First-principles data

TaPt2SSe5 (space group Cm), neutral Se vacancy (site 1 of 5), 36-atom cell by BEEF-vdW (remark: doubtful: the average over energy may be far from the value at the Fermi level itself, and can even change the other way) -> D(E) averaged from about 0.4 eV below to about 0.4 eV above E_F 0.294 states/eV per atom
YMg₁₅ (space group P6̄m2, hexagonal), Zn on the Mg site (ZnMg) (site 5 of 5), 1 out of 30 by r2SCAN+SOC -> D(E) averaged from about 0.4 eV below to about 0.4 eV above E_F 0.443 states/eV per atom
Cu, substitutional Co (CoCu), 3.7% Co substitution by r²SCAN (remark: doubtful: the k-mesh, or the interpolation on it, may be too coarse) -> D(E) averaged from about 0.4 eV below to about 0.4 eV above E_F 0.304 states/eV per atom
Al₂In₂N₃P (space group Pm, monoclinic), As on the N site (AsN) (site 1 of 3), 1 out of 12 by GGA-PBEsol -> D(E) averaged from about 0.4 eV below to about 0.4 eV above E_F 0.048 states/eV per atom
Ge₂Si₅C₅ (space group P3m1, trigonal), Sn on the Si site (SnSi) (site 3 of 5), 1 out of 20 by r2SCAN+rVV10 -> D(E) averaged from about 0.4 eV below to about 0.4 eV above E_F 0.110 states/eV per atom
Hf2Nb2CN2 (space group Imm2), Ta substituting for Nb (5-fold site), 10% Ta by GGA-PBEsol -> D(E) averaged from about 0.4 eV below to about 0.4 eV above E_F 0.412 states/eV per atom
Nb₂Ba₃O₇ (space group I4/mmm, tetragonal), Sb on the Nb site (SbNb), 1 out of 4 by r2SCAN+rVV10 -> D(E) averaged from about 0.4 eV below to about 0.4 eV above E_F 0.285 states/eV per atom
InIr₂Mg (space group P4/mmm, tetragonal), neutral H in an interstitial position (Hᵢ), 32-atom simulation cell by BEEF-vdW -> D(E) averaged from about 0.4 eV below to about 0.4 eV above E_F 0.299 states/eV per atom
Ca3Mg2Ga (space group C2/m), Li substituting for Ga, 1 in 6 by r²SCAN -> D(E) averaged from about 0.4 eV below to about 0.4 eV above E_F 0.668 states/eV per atom
Nb₂CN (space group P6̄m2, hexagonal), neutral vacancy on the C sublattice (VC) (site 2 of 2), 48-atom simulation cell by GGA-PBEsol -> D(E) averaged from about 0.4 eV below to about 0.4 eV above E_F 0.442 states/eV per atom
InMo₄GeC₂ (space group P6̄m2, hexagonal), N on the C site (NC), 1 out of 8 by r²SCAN -> D(E) averaged from about 0.4 eV below to about 0.4 eV above E_F 0.573 states/eV per atom
MgLaPd4In2 (space group R-3m) by GGA-PBEsol -> D(E) averaged from about 0.4 eV below to about 0.4 eV above E_F 0.504 states/eV per atom
Co₃VSi₅ (space group I4̄m2, tetragonal), Pt on the Co site (Pt_Co) (next to 8 Si), 1 out of 12 by r2SCAN+rVV10 -> D(E) averaged from about 0.4 eV below to about 0.4 eV above E_F 0.297 states/eV per atom
Ni4Cu (space group I4/mmm) by LDA -> D(E) averaged from about 0.4 eV below to about 0.4 eV above E_F 1.406 states/eV per atom, near-E_F spin polarization -53.43 %, largest single-site spin moment (m_max) 0.596 μ_B
Mo₂W₂GeSi₇ (space group P4mm, tetragonal) by HSE12s -> D(E) averaged from about 0.4 eV below to about 0.4 eV above E_F 0.075 states/eV per atom
Zn₈Zr₃Sc (space group P3m1, trigonal), neutral Zn on the Zr site (ZnZr) (next to 3 Sc, 12 Zn and 1 Zr), 36-atom simulation cell by GGA-PBEsol -> D(E) averaged from about 0.4 eV below to about 0.4 eV above E_F 0.801 states/eV per atom
D03 Fe3Ga (space group Fm-3m) by rVV10 -> D(E) averaged from about 0.4 eV below to about 0.4 eV above E_F 1.032 states/eV per atom, near-E_F spin polarization -32.54 %, largest single-site spin moment (m_max) 2.377 μ_B [observed: ordered moment 1.7 μB (for Fe)]
Ca2Ir2GaSi (space group P4mm), neutral Ir-on-Ca antisite (8-fold site), 24-atom cell by HSE -> D(E) averaged from about 0.4 eV below to about 0.4 eV above E_F 0.249 states/eV per atom
GaY₄TeSe₂ (space group P2/m, monoclinic), neutral Se on the Ga site (SeGa), 32-atom simulation cell by r²SCAN -> D(E) averaged from about 0.4 eV below to about 0.4 eV above E_F 0.349 states/eV per atom
V₂UO₆ (space group P3̄1m, trigonal), Nb on the vanadium site (Nb_V), 16.7% Nb substitution by HSE (remark: doubtful) -> D(E) averaged from about 0.4 eV below to about 0.4 eV above E_F 0.121 states/eV per atom, near-E_F spin polarization 100 %
Ba2Al2P2O (space group I4/mmm) by r2SCAN-L -> D(E) averaged from about 0.4 eV below to about 0.4 eV above E_F 0.379 states/eV per atom
Sn₂Mn (space group I4/mcm, tetragonal), Ir on the Sn site (IrSn), 1 out of 16 by r²SCAN -> D(E) averaged from about 0.4 eV below to about 0.4 eV above E_F 0.593 states/eV per atom, near-E_F spin polarization -25.90 %, total spin moment per cell 28.22 μ_B, largest single-site spin moment (m_max) 3.753 μ_B
W₂TaHfSi₂ (space group Fmm2, orthorhombic) by HSE12 -> D(E) averaged from about 0.4 eV below to about 0.4 eV above E_F 0.471 states/eV per atom
CuTi₂H₂ (space group I4/mmm, tetragonal), Au on the Cu site (AuCu), 1 out of 5 by GGA-PBEsol -> D(E) averaged from about 0.4 eV below to about 0.4 eV above E_F 0.762 states/eV per atom